Calculated properties

Zr4N3 (I4/mmm), (100) face, 4.5 Å film by r²SCAN => calculated band-gap energy 0.00 eV
V3W3Cr2 (Immm) by HSE06 => calculated band-gap energy 0.00 eV
Sr2Bi3 (Pnna), (001) surface, 6.6 Å film by HSE06 => calculated band-gap energy 0.00 eV
Sc2IrPt (P4/mmm), (110) surface, 6.8 Å film by HISS => calculated band-gap energy 0.00 eV
BaCuSF (P4/nmm) by r²SCAN => calculated band-gap energy 1.86 eV [measured: optical gap = 3.2 eV (at about 300 K)]
Ga4P2SbAs (Pm) by LDA (remark: doubtful: the gap is so narrow that the bands may be crossed or inverted) => calculated band-gap energy 0.08 eV
Sn5S2Se8 (C2/m) by r²SCAN+D3(BJ) => calculated band-gap energy 1.02 eV [measured: SnS0.4Se1.6 (alloy, P-3m1): optical gap = 1.41 eV (300 K, piezoreflectance)]
TiSnS4 (C2/m) by HSE06+D3(BJ) => calculated band-gap energy 0.53 eV
D019 Fe3Ge (P6_3/mmc), (10-10) face, 4.4 Å film by HSE06 => calculated band-gap energy 0.00 eV
CaMg3Cu3 (P63/m), (0001) surface, 4.2 Å film by r²SCAN => calculated band-gap energy 0.00 eV
CsK2At3 (P-3m1) by SCAN+rVV10 => calculated band-gap energy 3.43 eV
Hf2NiSi2 (P4/mbm), (100) face, 9.2 Å film by HSE06 => calculated band-gap energy 0.00 eV
CaVGe3 (P63/mmc), (10-10) surface, 10.6 Å film by HSE06 => calculated band-gap energy 0.00 eV
V5Cr (P6_3/mmc), (10-10) face, 12.8 Å film by PBEsol => calculated band-gap energy 0.00 eV
MnCuGa (P-62m), (10-10) face, 8.1 Å film by PBEsol+DMFT => calculated band-gap energy 0.00 eV
Au2Ga2Sn (P6_3/mmc), (0001) face, 12.8 Å film by HISS => calculated band-gap energy 0.00 eV